Simulation summary

PET-MAD-S 1.6 (machine-learned potential) run on KPb2PCl2 (P-6m2) finished: Voigt–Reuss–Hill shear modulus = 14.12 GPa, Young's modulus (Voigt–Reuss–Hill average) = 37.01 GPa, C11 = 46.27 GPa, C12 = 26.10 GPa, C13 = 22.10 GPa, C33 = 61.31 GPa
MACE-MPA-0 (machine-learned potential) run on AlRu2W (Fm-3m) finished: Voigt–Reuss–Hill shear modulus = 84.44 GPa, Young's modulus (Voigt–Reuss–Hill average) = 231.6 GPa, C11 = 355.4 GPa, C12 = 272.5 GPa, C44 = 135.4 GPa, Hill-averaged Poisson ratio = 0.371
MACE-MPA-0 (machine-learned potential) run on rock-salt AlAs (Fm-3m) finished: Voigt–Reuss–Hill shear modulus = 38.17 GPa, Young's modulus (Voigt–Reuss–Hill average) = 99.14 GPa, energy relative to the Pa-3 phase = 123.8 meV/atom, Hill-averaged Poisson ratio = 0.298, isotropic aggregate V_P = 5.369 km/s, polycrystalline transverse sound velocity = 2.878 km/s; vs experiment: AlAs (F-43m): shear modulus = 42.4 GPa, Young's modulus = 116 GPa, Poisson's ratio = 0.27, longitudinal speed of sound = 5.7 km/s (approximate, derived from GaAs/AlAs superlattice line frequencies with elastic model, along growth axis, Raman folded acoustic phonons)
PET-OMat-S (machine-learned potential) run on L12 Ni3Pt finished: Voigt–Reuss–Hill shear modulus = 89.00 GPa, Young's modulus (Voigt–Reuss–Hill average) = 233.5 GPa, C11 = 284.3 GPa, C12 = 168.1 GPa, C44 = 118.5 GPa, Hill-averaged Poisson ratio = 0.312
PET-OMat-S (machine-learned potential) run on CdHgS2 (P-4m2) finished: Voigt–Reuss–Hill shear modulus = 17.11 GPa, Young's modulus (Voigt–Reuss–Hill average) = 46.16 GPa, C11 = 79.95 GPa, C12 = 28.44 GPa, C13 = 44.59 GPa, C33 = 63.35 GPa
PET-OMAD-S (machine-learned potential) run on Ga5InN2As4 (Pm) finished: Voigt–Reuss–Hill shear modulus = 43.40 GPa, Young's modulus (Voigt–Reuss–Hill average) = 110.8 GPa, Hill-averaged Poisson ratio = 0.276, Vickers hardness H_V from an empirical formula = 6.553 GPa, isotropic aggregate V_P = 4.956 km/s, polycrystalline transverse sound velocity = 2.757 km/s
CHGNet 0.3.0 (machine-learned potential) run on Ga4As3P (P-43m) finished: Voigt–Reuss–Hill shear modulus = 8.77 GPa, Young's modulus (Voigt–Reuss–Hill average) = 24.93 GPa, C11 = 61.21 GPa, C12 = 47.92 GPa, C44 = 10.57 GPa, Hill-averaged Poisson ratio = 0.421
r2SCAN run on cubic SrTiO3 (Pm-3m) finished: Voigt–Reuss–Hill shear modulus = 121.9 GPa, Young's modulus (Voigt–Reuss–Hill average) = 300.7 GPa, C11 = 351.1 GPa, C12 = 106.6 GPa, C44 = 121.7 GPa; vs experiment: shear modulus = 116.8 GPa, Young's modulus = 285 GPa, C11 = 322 GPa (cubic perovskite, resonant ultrasound spectroscopy), C12 = 102.5 GPa (single crystal, 293 K, ultrasonic), C44 = 123.6 GPa (single crystal, 293 K, ultrasonic)
PBEsol run on NiCu3 (Pm-3m) (remark: doubtful) finished: Voigt–Reuss–Hill shear modulus = 59.91 GPa, Young's modulus (Voigt–Reuss–Hill average) = 161.9 GPa, C11 = 219.1 GPa, C12 = 162.5 GPa, Hill-averaged Poisson ratio = 0.351, isotropic aggregate V_P = 5.282 km/s
r2SCAN run on Sn (I4/mmm) (remark: doubtful) finished: Voigt–Reuss–Hill shear modulus = 19.97 GPa, Young's modulus (Voigt–Reuss–Hill average) = 51.22 GPa, C11 = 61.10 GPa, C12 = 28.67 GPa, C13 = 24.02 GPa, C33 = 78.84 GPa; vs experiment: Sn (I41/amd): Young's modulus = 55 GPa (298 K); Sn (body-centred tetragonal, I41/amd): shear modulus = 19 GPa
PET-OMAD-S+D3(BJ) (machine-learned potential) run on SnS2 (Fd-3m) finished: Voigt–Reuss–Hill shear modulus = 30.28 GPa, Young's modulus (Voigt–Reuss–Hill average) = 74.46 GPa, C11 = 73.61 GPa, C12 = 32.07 GPa, C44 = 38.97 GPa
SevenNet-0 (machine-learned potential) run on CuMgO2 (Pm) finished: Voigt–Reuss–Hill shear modulus = 15.58 GPa, Young's modulus (Voigt–Reuss–Hill average) = 44.41 GPa, Hill-averaged Poisson ratio = 0.425, isotropic aggregate V_P = 5.493 km/s, polycrystalline transverse sound velocity = 1.985 km/s, θ_D from elastic constants = 288.6 K
PBE run on CsH2SbO4 (P2_1) finished: Voigt–Reuss–Hill shear modulus = 6.61 GPa, Young's modulus (Voigt–Reuss–Hill average) = 17.34 GPa, Hill-averaged Poisson ratio = 0.311, isotropic aggregate V_P = 2.593 km/s, polycrystalline transverse sound velocity = 1.358 km/s
rigid-ion Morse (force field) run on Sn2ZnMgO6 (R3) finished: Voigt–Reuss–Hill shear modulus = 64.33 GPa, Young's modulus (Voigt–Reuss–Hill average) = 168.8 GPa, C11 = 288.2 GPa, C12 = 115.1 GPa, C13 = 81.43 GPa, C33 = 228.0 GPa
PET-MAD-S 1.6 (machine-learned potential) run on Zn2ScTe3F (P-6m2) finished: Voigt–Reuss–Hill shear modulus = 16.04 GPa, Young's modulus (Voigt–Reuss–Hill average) = 44.63 GPa, C11 = 100.0 GPa, C12 = 65.40 GPa, C13 = 42.23 GPa, C33 = 116.7 GPa
SevenNet-0 (machine-learned potential) run on B3 AgBr finished: Voigt–Reuss–Hill shear modulus = 3.93 GPa, Young's modulus (Voigt–Reuss–Hill average) = 11.31 GPa, C11 = 33.34 GPa, C12 = 29.30 GPa, C44 = 6.12 GPa, Hill-averaged Poisson ratio = 0.439; vs experiment: AgBr (Fm-3m): shear modulus = 8.8 GPa, Young's modulus = 25.3 GPa, Poisson's ratio = 0.401 (isotropic-solid value)